Simulation summary

o-LuFeO3 | vdW-DF-cx | average volume per atom: 10.8 Å3/atom; vs experimental value: volume = 10.94 Å³/atom (diffraction)
copper(I) azide (CuN3) in I41/a, no. 88, on the r2SCAN structure | mBJ | computed smallest valence-to-conduction band separation at the same k-point: 1.53 eV; vs experimental value: band gap = 4.17 eV
half-Heusler ErPdSb | vdW-DF2 | unit cell dimension a: 6.753 Å; vs experimental value: a = 6.472 Å (single crystal, single-crystal X-ray diffraction)
tetragonal titanium beryllide | rev-vdW-DF2 | formation energy per atom: -0.14 eV/atom
BaHo2CuO5 in Pnma | r2SCAN+rVV10 (remark: 4f moments left out) | site-resolved spin magnetic moment of Cu: 0.63 μ_B
Hg3AsS4Br in P63mc | vdW-DF2 | unit cell dimension a: 7.855 Å | unit-cell parameter c: 9.767 Å; vs experimental value: a = 7.43, c = 9.364 Å (hexagonal)
spinel cadmium chromium selenide | DFT-LDA | unit cell dimension a: 10.553 Å; vs experimental value: a = 10.75 Å (spinel, 298 K)
KTP-type potassium titanyl arsenate | revPBE+D3 | formation energy per atom: -2.08 eV/atom
rock-salt europium selenide | B3LYP | computed smallest valence-to-conduction band separation at the same k-point: 1.77 eV
orthorhombic barium bromide, on the r2SCAN+rVV10 structure | evGW0 | computed E_g: 7.08 eV
K2Ce(PO4)2 in I41/amd, no. 141 | MS2 | computed E_g: 1.74 eV; vs experimental value: K2Ce(PO4)2 (P21/c): band gap = 2.46 eV (optical absorption)
PbF2 in Fm-3m | r2SCAN+rVV10, corrected for spin-orbit coupling | formation energy per atom: -2.45 eV/atom; vs experimental value: formation enthalpy = -676.13 kJ/mol, or -2.3359 eV/atom (beta)
paraelectric antimony sulfoiodide, on the r2SCAN+rVV10 structure | r2SCAN+rVV10 with independent particles and r2SCAN+rVV10's gap (remark: at long wavelengths) | refr. index: 3.23 | optical birefringence: 0.697; vs experimental value: SbSI (phase not stated): refractive index = 3.2 (middle principal value)
sanmartinite (zinc tungstate) | r2SCAN+rVV10 | E_coh: 5.76 eV/atom
celestine (strontium sulfate) in Pnma, no. 62 | B3LYP | average volume per atom: 13.4 Å3/atom; vs experimental value: volume = 12.83 Å³/atom (diffraction)
Cd4As2I3 in Pa-3, no. 205 | r2SCAN+D3 | formation energy per atom: -0.45 eV/atom